We ran DFT (r2SCAN) on TiO2-II (Pbcn) (remark: doubtful) and found that its electron effective mass is 2.05 m_e. Experiment gives TiO2 (anatase, I41/amd) an electron mass of 1 m_e (approximate). When cubic LiPdGa$_{2}$ (Fm$\bar{3}$m) (+1.6% (001) biaxial strain) is calculated with DFT (PBEsol) (remark: without LO-TO splitting), the maximum zone-center phonon frequency (no LO-TO splitting) is 368 cm-1. When hexagonal ReMo$_{3}$S$_{8}$ (P$\bar{6}$m2) is calculated with PBE+D3(BJ), the ρ$_{calc}$ is 5.897 g/cc, the average distance from each atom to its closest neighbor is 2.398 Å, the cell length a is 3.146 Å, the lattice constant c is 24.00 Å and the avg. NN distance at the Re site (6 neighbors) is 2.397 Å. We ran rVV10 on B3N2As (P63/mmc) and found that its ΔH$_{f}$ is 0.45 eV per atom. We ran PET-OMAD-S (machine-learned potential) on trigonal Sr$_{3}$ZrTi$_{2}$O$_{9}$ (P$\bar{3}$m1) (+0.75% (11$\bar{2}$0) biaxial strain) and found that its volume per atom is 12.6 Å^3/atom. We ran DFT (r2SCAN) on body-centered cubic Mo and found that its volume per atom is 15.7 Å^3/atom. In the lab, it shows a volume of 15.57 Å³/atom (diffraction). When trigonal ordered In$_{0.5}$Al$_{0.5}$N (P3m1) is calculated with DFT (PBEsol), the frequency of the lowest Γ-point optical mode (negative values denote imaginary frequencies) is 142.9 cm-1. We ran DFT (PBEsol) on AgInCuSn (Pm) (at 1.5 GPa) and found that its density of electronic states g(E) within roughly 0.2 eV on either side of the Fermi level is 0.343 states/eV per atom. We ran SevenNet-0+D3(BJ) (machine-learned potential) on monoclinic GaAlSe$_{3}$ (Cm) and found that its bulk modulus K is 57 GPa. We ran DFT (r2SCAN) on rhombohedral BiSbTe$_{3}$ (R3m) (remark: doubtful: it includes the strain energy of another functional's geometry) and found that its ΔH$_{f}$ is -0.18 eV per atom. When Ta2WGe6 (C222) (-1.5% uniaxial strain along [100]) is calculated with DFT-LDA, the density of electronic states g(E) within roughly 0.2 eV on either side of the Fermi level is 0.315 states/eV per atom. When tetragonal RhPd (P4/mmm) (uniaxial strain ∥ [110]: -1.2%) is calculated with DFT (PBE), the density of electronic states g(E) within roughly 0.2 eV on either side of the Fermi level is 1.916 states/eV per atom, the Fermi-surface average of v$_{F}$ is 3.361 10⁵ m/s, the strain energy E$_{s}$ is 1.399 meV atom⁻¹ and the longitudinal stress in uniaxial tension (+) or compression (−) is -2.138 GPa.